Computed values

According to DFT-PBEsol, Fr1 Nb1 S3 Se1 Tl2 (space group Cm) has a longitudinal sound velocity v_l (polycrystalline) of 1.920 km/s, a transverse elastic wave velocity in the polycrystal of 1.080 km/s and an elastic Debye temperature θ_D of 113.2 K.

At the GW (G0W0 from r2SCAN) level, Mg1 Te4 Zn3 (space group P3m1) shows a calculated bandgap of 2.6 eV. When Mg1 Te4 Zn3 (alloy, F-43m) is measured, the band gap is 2.4 eV (UV-vis-NIR transmittance).

At the PET-OMat-S (machine-learned potential) level, Al1 Ir1 Nb6 (space group Pm-3) (remark: without LO-TO splitting) shows a highest Γ-point phonon frequency of 287 1/cm.

At the optB86b-vdW+U level, Ru2O3 (space group Immm) shows a density of states within about 0.2 eV of the Fermi energy of 0.819 states/eV per atom.

At the DFT (r2SCAN) level, S1 Te2 Zn3 (space group P-3m1) shows a V/N of 21 Å³/atom.

At the DFT-PBEsol level, Ge4 Pb1 Sn1 (space group Imm2) shows a softest optical mode frequency at q = 0 (negative if unstable) of 29.50 1/cm.

According to DFT-PBEsol, ZnInAlSe3Te (space group P1) has a transverse elastic wave velocity in the polycrystal of 1.980 km/s and an elastic Debye temperature θ_D of 219.9 K.

According to optB88-vdW, Ti2TaVC4 (space group P2/m) has a ΔH_f of -0.8 eV/atom.

At the DFT-PBEsol level, Al3 In1 (space group Cmmm) (remark: doubtful) shows an average Fermi velocity of 12.03 10⁵ m/s.

At the hybrid DFT (HSE06) level, Al1 In3 Y6 Zn2 (space group I4mm) shows a ΔH_f of -0.5 eV/atom.

According to DFT-PBEsol, Ba2InTaO6 (space group Fm-3m) has a static dielectric constant ε_0 of 31. In experiments on it, the static permittivity is 37.2 (ceramic, microwave frequency).

According to DFT-PBEsol, Cu1 Nb3 (space group Pm-3n) (remark: without LO-TO splitting) has a highest Γ-point phonon frequency of 245 1/cm.